{"compound": "Li2MgGe(1 1 0) surface", "space_group": "F-43m", "method": "r2SCAN+rVV10", "surface energy [J/m²]": 0.90}
{"compound": "Sr4IrZn3", "space_group": "Pm", "method": "r²SCAN", "density [g/cm³]": 5.19, "energy above competing phases [meV/atom]": 15, "cohesive energy [eV/atom]": 2.60, "states at Fermi level [per eV per atom]": 0.57}
{"compound": "BaCu2GeS4", "space_group": "P3121", "system": "(0001) surface", "method": "r²SCAN", "surface energy [J/m²]": 0.56}
{"compound": "ordered ZnTe0.8Se0.2(1 1 0) surface", "space_group": "Imm2", "method": "r2SCAN+rVV10", "surface energy [J/m²]": 0.61}
{"compound": "Sc2GaAs", "space_group": "Cmcm", "method": "r2SCAN+rVV10", "energy of formation [eV per atom]": -1.14}
{"compound": "Ca2Au3(1 1 2) surface", "space_group": "Immm", "method": "r²SCAN", "surface energy [J/m²]": 0.73}
{"compound": "CaCuSeF(1 0 2) surface", "space_group": "P4/nmm", "method": "HSE06, as a correction to r2SCAN", "electron affinity by HSE06 [eV]": 2.12, "ionisation energy by HSE06 at the most stable face [eV]": 4.64}
{"compound": "La2HfO5", "space_group": "Pnma", "system": "start: r²SCAN", "method": "GW (G₀W₀@r2SCAN)", "calculated band gap [eV]": 6.09}
{"compound": "Ba7Bi4O", "space_group": "C2/m", "method": "the study of doping limits (r2SCAN+rVV10, against HSE06's band edges)", "n-type doping limit below the conduction-band bottom [eV]": 0.91, "p-type doping limit above the valence-band top [eV]": 1.30}
{"compound": "ThOs2SiC(0 0 1) surface", "space_group": "Cmcm", "method": "r2SCAN+rVV10", "work function [eV]": 3.20}
{"compound": "Nb2IrB2(0 3 1) surface", "space_group": "Pnnm", "method": "r²SCAN", "work function [eV]": 4.44}
{"compound": "Gd2Ni2O5", "space_group": "P4/mmm", "method": "r2SCAN+U", "density [g/cm³]": 8.18, "energy above competing phases [meV/atom]": 276}
{"compound": "HgCd2Se3", "space_group": "Cc", "system": "O-for-Se substitution (O_Se)", "method": "the study of a defect (r2SCAN+rVV10, against HSE06's band edges)", "defect's formation energy in mid-gap, under the growth that favours it [eV]": 0.82, "defect's formation energy in mid-gap on its cheapest site, under the growth that favours it [eV]": 0.82}
{"compound": "Fe2Si3", "space_group": "P-3m1", "method": "r²SCAN", "density [g/cm³]": 5.59, "energy above competing phases [meV/atom]": 107, "cohesive energy [eV/atom]": 4.84, "states at Fermi level [per eV per atom]": 0.62}
{"compound": "Zn16PbSi16Sb31(2 0 -1) surface", "space_group": "C2", "method": "r²SCAN", "surface energy [J/m²]": 0.68}
{"compound": "Gd2MgPtO6", "space_group": "P21/c", "method": "r²SCAN", "largest atomic moment [μB]": 6.85, "magnetisation [T]": 0.00, "lead of parallel spins over the best other order [meV per magnetic atom]": -1}
{"compound": "Sm2MgPdO6", "space_group": "P21/c", "system": "V on Pd's site", "method": "r2SCAN, against HSE06's band edges", "remark": "4f levels left out", "defect's donor level, below the conduction-band bottom [eV]": 1.08, "defect's deepest level, from the nearer band edge [eV]": 1.08}
{"compound": "Rh2InSi", "space_group": "Pmmn", "method": "r2SCAN+rVV10", "volume [Å³ per atom]": 16.3}
{"compound": "Ru2Sn3", "space_group": "I-42m", "method": "r²SCAN", "volume [Å³ per atom]": 23.3, "lab value": "Ru2Sn3 (P-4c2): volume = 18.88 Å³/atom (diffraction)"}
{"compound": "chalcopyrite CdSnP2(1 0 1) surface", "space_group": "I-42d", "method": "r²SCAN", "surface energy [J/m²]": 0.69}
{"compound": "Ni8GeSi7", "space_group": "P-1", "method": "r²SCAN", "net moment [μB per atom]": 0.00}
{"compound": "Sr3(BO3)As", "space_group": "P63/mmc", "method": "HSE", "calculated least direct gap [eV]": 2.96, "calculated band gap with spin-orbit coupling [eV]": 2.76}
{"compound": "AgInTe2", "space_group": "P-4m2", "method": "G0W0 with spin-orbit coupling", "calculated band gap [eV]": 0.48, "lab value": "AgInTe2 (chalcopyrite, I-42d): band gap = 0.97 eV (300 K)"}
{"compound": "Mg16Ag24Ga8F", "space_group": "P2/m", "system": "no spin", "method": "r²SCAN", "volume [Å³ per atom]": 17.4}
{"compound": "Fe3Pd2", "space_group": "I4/mmm", "method": "r²SCAN", "energy of formation [eV per atom]": -0.08}
{"compound": "MgHfN2", "space_group": "I41/amd", "system": "Li-for-Mg substitution (Li_Mg)", "method": "derived from HSE06 and from a hydrogen-like model (on r2SCAN's band mass)", "distance of the dopant's acceptor level from the nearer band edge [eV]": 0.00}
{"compound": "MgAlSi", "space_group": "Pnma", "method": "r²SCAN", "calculated band gap [eV]": 0.00}
{"compound": "Nd4Pt3Ga16", "space_group": "P4/mmm", "method": "r²SCAN", "density [g/cm³]": 8.66, "energy above competing phases [meV/atom]": 26, "states at Fermi level [per eV per atom]": 0.22}
{"compound": "sarcopside Fe3(PO4)2", "space_group": "P21/c", "method": "r2SCAN+U", "energy of formation [eV per atom]": -2.16}
{"compound": "B1 ZrC", "method": "r2SCAN+rVV10", "bulk modulus [GPa]": 234, "lab value": "bulk modulus = 206 GPa (298 K)"}
{"compound": "LaIr4In6(1 1 2) surface", "space_group": "I-42m", "method": "r²SCAN", "surface energy [J/m²]": 1.13}
{"compound": "TlSmTe2", "space_group": "R-3m", "method": "r2SCAN+rVV10", "energy of formation [eV per atom]": -1.25}